Crystal; Space group; Case; measured; Theory; Remark; Result
PbBr2; P42/mnm; -; PbBr2 (Pnma): volume = 30.32 Å³/atom (diffraction); r2SCAN; -; mean atomic volume 39 Å^3/atom
Ca2SrP2O8; R-3m; +1.2% uniaxial strain along [0001]; -; r2SCAN; doubtful; hole conductivity effective mass (directional harmonic mean) 1.979 m_0
TiW2NbO8; Pmmm; +1% uniaxial strain along [010]; -; MACE-MPA-0 (machine-learned potential); doubtful: it relaxed to a cell whose proportions differ from the given one's by over 8%; "energy relative to the unstrained structure 0.947 meV per atom; σ_uniaxial (tensile > 0) 2.508 GPa"
TaNbC; P3m1; -0.75% biaxial strain in the (0001) plane; -; PBEsol; -; calculated VBM–CBM gap 0.0 eV
Pb2TiSnO6; Fm-3m; -1% uniaxial strain along [110]; -; PET-MAD-S 1.6 (machine-learned potential); -; "energy relative to the unstrained structure 0.571 meV per atom; σ_uniaxial (tensile > 0) -1.719 GPa"
ordered CoCl1.5Br1.5; -; 2D sheet; -; LDA; -; lowest zone-center optical phonon frequency (negative if imaginary) 91.32 cm-1
Ba2SrCaTi4O12; I4/mmm; +1% biaxial strain in the (110) plane; -; PBE; -; calculated E_g (direct) 1.854 eV
TiMoCu2; P4mm; -; -; EAM (force field); doubtful: it relaxed to a cell whose proportions differ from the given one's by over 8%; mean atomic volume 15 Å^3/atom
SnNbSe2Te2; P3m1; -; -; PBE+D3(BJ); -; formation energy -0.3 eV atom⁻¹
Nb3SnSe2S6; -; 2D sheet, +6% biaxial strain in its plane; -; PBE; -; electron work function 5.5 eV
CdZn3S2Te2; P-4m2; -1.6% biaxial strain in the (001) plane; -; PBE; doubtful; hole conductivity effective mass (directional harmonic mean) 0.214 m_0
Tl5Bi3; I4/mcm; +1.5% uniaxial strain along [100]; -; CHGNet 0.3.0 (machine-learned potential); -; "energy relative to the unstrained structure 0.146 meV per atom; σ_uniaxial (tensile > 0) 0.087 GPa"
AgAlTe2; Pm; -; -; PBEsol; -; "cell parameter a 7.412 Å; length of lattice vector b 7.802 Å; c-axis length 7.464 Å; D_calc 6.012 g cm⁻³; average nearest-neighbor distance 2.704 Å; lattice angle β of the conventional cell 93.23 degrees"
cubic BaSnO3; -; -; volume = 13.87 Å³/atom (diffraction); PBE; -; mean atomic volume 15 Å^3/atom
HfSiO4; P-3m1; -; HfSiO4 (hafnon, zircon type, I41/amd): density = 7 g/cm³; PBEsol; -; "D_calc 3.355 g cm⁻³; average nearest-neighbor distance 1.740 Å; cell parameter a 5.521 Å; c-axis length 10.14 Å; mean Hf-site bond distance (CN = 4) 1.906 Å"
ordered Ga0.25Al0.75N; P-43m; -3% biaxial strain in the (001) plane; -; PBEsol; -; mean atomic volume 10 Å^3/atom
TaNiSi2; Pmn2_1; -; -; AM05; -; density of states N(E) averaged over approximately E_F ± 0.2 eV 0.506 states/eV per atom
AuIn4; Ccce; -1% biaxial strain in the (010) plane; -; r2SCAN; -; "density of states N(E) averaged over approximately E_F ± 0.2 eV 0.383 states/eV per atom; avg. in-plane stress (+ = tension) -0.556 GPa"
Al2B4N3As3; P3m1; on the lattice of Al2B4N3P3; -; LDA; -; calculated VBM–CBM gap 0.0 eV
c-BN; -; -; volume = 5.91 Å³/atom (diffraction); PET-OMat-S+D3(BJ) (machine-learned potential); -; mean atomic volume 6 Å^3/atom
Mg2ZrTiO6; I4mm; -; -; SevenNet-l3i5 (machine-learned potential); without LO-TO splitting; highest Γ-point phonon frequency 814 cm-1
MgLi2; Fd-3m; -; -; r2SCAN; -; density of states N(E) averaged over approximately E_F ± 0.2 eV 0.466 states/eV per atom
ordered In0.5Al0.5Sb; P3m1; +1.2% biaxial strain in the (0001) plane; -; PBE; doubtful: the gap is so narrow that the bands may be crossed or inverted; calculated VBM–CBM gap 0.1 eV
Hf2ZrTiSi4; Pm; -0.75% biaxial strain in the (100) plane; -; PET-OMAD-S (machine-learned potential); -; "energy relative to the unstrained structure 1.741 meV per atom; avg. in-plane stress (+ = tension) -2.313 GPa"